Simulation summary

optB88-vdW run on MgIrAs2 (space group R3m) finished: calculated band gap = 0.00 eV
WC run on trigonal scandium copper indium oxide ScCu2InO4 (space group P-3m1, No. 164) finished: volume = 13.2 Å³ per atom
PET-OMAD-S (machine-learned potential) run on rhombohedral ordered Ta0.5Nb0.5P (space group R-3m, No. 166) finished: bulk modulus = 187 GPa
GGA-PBEsol run on NbZrS2Te2, free-standing 2D crystal, in-plane strain: +1.2%, biaxial finished: density of states within about 0.2 eV of the Fermi level = 0.607 states/eV per atom, energy relative to the unstrained cell = 2.420 meV/atom, mean in-plane stress, positive in tension = 0.881 N/m
GGA-PBEsol run on hexagonal Ce-Ir compound CeIr5 (space group P6/mmm, No. 191) finished: lowest optical phonon at the zone centre (negative if imaginary) = -27.59 cm⁻¹
GGA-PBE run on rhombohedral ordered Mg0.125Zn0.875O (space group R3m, No. 160), -1.5% biaxial strain parallel to (10-10) finished: calculated smallest direct gap = 0.773 eV
GGA-PBE run on DyNiAs2 (space group P4/nmm) finished: formation energy = -0.88 eV per atom
PET-MAD-S 1.6 (machine-learned potential) run on rhombohedral platinum sodium antimonide Pt4Na7Sb (space group R3, No. 146) finished: volume = 25.5 Å³ per atom
r²SCAN run on Ga2In2AsSb3 (space group Pm) finished: formation energy = -0.26 eV per atom
GGA-PBE run on GaAl5P5N (space group Cm) finished: mean distance from the N site to its 4 nearest neighbours = 2.064 Å
GGA-PBE run on tetragonal SrCu2B2O6 (space group I4/mcm, No. 140) (remark: not the ground state) finished: volume = 13.0 Å³ per atom [lab value: volume = 12.25 Å³/atom (diffraction)]
DFT-LDA run on cubic cesium palladium gold fluoride Cs2PdAuF6 (space group Fm-3m, No. 225) finished: formation energy = -2.10 eV per atom
DFT-LDA run on Zn3InScO6 (space group R3m) finished: calculated band gap = 1.34 eV
DFT-LDA run on tetragonal ordered Hf0.5Ti0.5O2 (space group I-4m2, No. 119), P = 10 GPa finished: calculated band gap = 2.20 eV [lab value: Hf0.5Ti0.5O2 (orthorhombic, Pbcn): optical gap = 3.42 eV (film, annealed, indirect allowed transition, XPS Hf:Ti 0.38:0.62, optical absorption)]
GGA-PBEsol run on In2O3 (space group P3121) finished: volume = 12.2 Å³ per atom [lab value: In2O3 (R-3c): volume = 12.61 Å³/atom (diffraction)]
PBE+D3(BJ) run on cubic gallium selenide GaSe (space group Fm-3m, No. 225) finished: density = 6.089 g/cm³, mean distance to the nearest neighbour = 2.727 Å, lattice constant a = 5.454 Å, shortest distance from Ga to another atom = 2.727 Å [lab value: GaSe (hexagonal, layered): density = 5.03 g/cm³]
r²SCAN run on monoclinic ordered Zr0.25Ti0.75Si (space group Pm, No. 6) finished: lattice constant a = 5.085 Å, lattice constant b = 3.676 Å, lattice constant c = 6.651 Å, density = 4.638 g/cm³, mean distance to the nearest neighbour = 2.507 Å, β of the conventional cell = 90.64 °
r²SCAN run on cubic lead ruthenium oxide PbRuO3 (space group Pm-3m, No. 221) finished: density of states within about 0.2 eV of the Fermi level = 0.273 states/eV per atom, spin polarisation near the Fermi level = -53.04 %, largest spin moment on one atom = 1.177 μB
rev-vdW-DF2 run on rhombohedral ordered Ge0.5Si0.5Sb (space group R3m, No. 160) finished: volume = 32.5 Å³ per atom
DFT-LDA run on hexagonal BN, input structure in space group P63/mmc (remark: doubtful: it includes the strain energy of another functional's geometry) finished: energy relative to the P-6m2 structure = 2.17 meV/atom
GGA-PBE run on cubic Li3BIn (space group Pm-3m, No. 221), cell parameters taken from Sc3BIn finished: density of states within about 0.2 eV of the Fermi level = 0.711 states/eV per atom
GGA-PBEsol run on rhombohedral ordered Cd0.5Zn0.5GeO3 (space group R3, No. 146) finished: static dielectric constant = 15.1
SevenNet-l3i5 (machine-learned potential) run on NaEuZn2 (space group P4/mmm) (remark: not the ground state; without LO-TO splitting) finished: highest zone-center phonon frequency = 131 cm⁻¹
GGA-PBE run on monoclinic ordered PbSnSe0.5S0.5Te (space group Pm, No. 6), +1% biaxial strain parallel to (001) (remark: doubtful: the gap is so narrow that the bands may be inverted) finished: hole mass (harmonic mean over directions) = 0.115 m_e